DFT-r2SCAN gives LiNi15Si6Te6 (P-31m) a total magnetic moment per atom of 0.00 Bohr magnetons per atom.

DFT-r2SCAN gives Ca3Lu2Ge3O12 (Ia-3d) a total magnetic moment per atom of 0.00 Bohr magnetons per atom.

DFT-r2SCAN gives TaW$_{4}$Pt$_{7}$ (#5) a calculated density of 20.44 g cm⁻³, a crystal binding energy relative to isolated atoms of 6.99 eV/atom and a DOS at E$_{F}$ of 0.619 per eV per atom.

DFT-r2SCAN gives La2TeO6 (P21) a total magnetic moment per atom of 0.00 Bohr magnetons per atom.

DFT-r2SCAN predicts that Al2CO (Pna21) has a calculated density of 3.06 g cm⁻³ and an energy above the lowest-energy combination of other phases of 79 meV/atom. In the lab, Al2CO (wurtzite, P63mc) shows a density of 3.09 g/cm³ (X-ray density).

r2SCAN+rVV10 gives AgIn$_{2}$SbTe$_{2}$(001) surface (#119) an E$_{vac}$ − E$_{CBM}$ (semilocal DFT) of 4.60 eV and an ionization potential (semilocal DFT) of 4.83 eV.

r2SCAN+rVV10 gives PbSiO3 (P2/c) a bulk modulus B of 55 GPa. In experiments on it, the bulk modulus is 52 GPa (synchrotron X-ray diffraction in a diamond anvil cell with helium).

the study of a defect in HSE06 (on r2SCAN's structures) predicts that F incorporated on the O sublattice in MgSn(BO$_{3}$)$_{2}$ (#148) has a dopant donor ionisation energy from the conduction-band edge calculated with HSE06 of 1.24 eV, an E$_{A}$ − E$_{VBM}$ of the defect (HSE06) of 4.61 eV and a HSE06 trap depth of the deepest defect level, relative to the nearest band edge of 1.24 eV.

DFT-HSE06 predicts that RbTl$_{3}$V$_{2}$O$_{7}$ (#156) has a computed bandgap energy of 3.98 eV.

DFT-r2SCAN predicts that Mn2FeGa2Al (Cmmm) has a G-modulus of 71 GPa and a Young modulus of 176 GPa.

DFT-r2SCAN gives K$_{2}$Y$_{3}$BO$_{4}$N$_{2}$ (#166) a total magnetic moment per atom of 0.00 Bohr magnetons per atom.

DFT-HSE06 gives LiCd$_{2}$AlTe$_{4}$ (#121) a computed minimum direct energy gap of 2.47 eV and a computed band-gap energy (incl. SOC) of 2.17 eV.